Formula & Space group & Case & Functional & Remark & Result & lab value \\
\hline
Ta2Nb5C7 & C2/m & C2/m order with 38% unlike pairs & DFT-PBE & - & volume 11.2 Å³ per atom & - \\
BPS4 & I222 & +1.2% biaxial strain in the (001) plane & HSE06@PBE & - & calculated band gap 3.12 eV & unstrained BPS4 (alloy, Ibam): band gap = 3.3 eV (UV-vis-NIR spectroscopy) \\
Pb2MnCuO4 & P4/mmm & - & vdW-DF-C09 & - & net moment 0.00 μB per atom & - \\
TaW2 & Fmmm & +1% uniaxial strain along [100] & EAM (force field) & - & energy relative to the unstrained cell 1.432 meV/atom; uniaxial stress, positive in tension 2.780 GPa & - \\
Ni-diopside (CaNiSi2O6) & - & - & PBE+U & - & energy of formation -2.96 eV per atom & - \\
Ba2ScNbO6 & P4/mmm & - & DFT-PBEsol & - & calculated smallest direct gap 0.680 eV & - \\
GeSiN2O & Cm & -2.25% biaxial strain in the (100) plane & DFT-r2SCAN & - & volume 12.4 Å³ per atom & - \\
Li2TaVO6 & R3 & +3% uniaxial strain along [0001], other dimensions held & DFT-PBE & - & hole mass (harmonic mean over directions) 1.925 m_e; energy relative to the unstrained cell 5.338 meV/atom; uniaxial stress, positive in tension 5.755 GPa & - \\
Ba3SnTi2O9 & P4/mmm & at 15 GPa & DFT-PBEsol & doubtful & hole mass (harmonic mean over directions) 1.114 m_e & - \\
Hf3Zr4Ge & Pmm2 & - & DFT (LDA) & - & density of states within about 0.2 eV of the Fermi level 1.018 states/eV per atom & - \\
MnCoGeSi & P2_1 & +1% biaxial strain in the (001) plane & DFT-PBEsol & - & longest distance from Mn to its first shell of neighbours 2.877 Å; strain normal to the (001) plane -0.655 % & - \\
Zr2CP & P4/mmm & - & DFT-r2SCAN & - & elastic constant C13 64.20 GPa; elastic constant C33 398.6 GPa; elastic constant C44 93.22 GPa; Poisson's ratio (Hill average) 0.221; longitudinal speed of sound in a polycrystal 7.514 km/s; transverse speed of sound in a polycrystal 4.495 km/s & - \\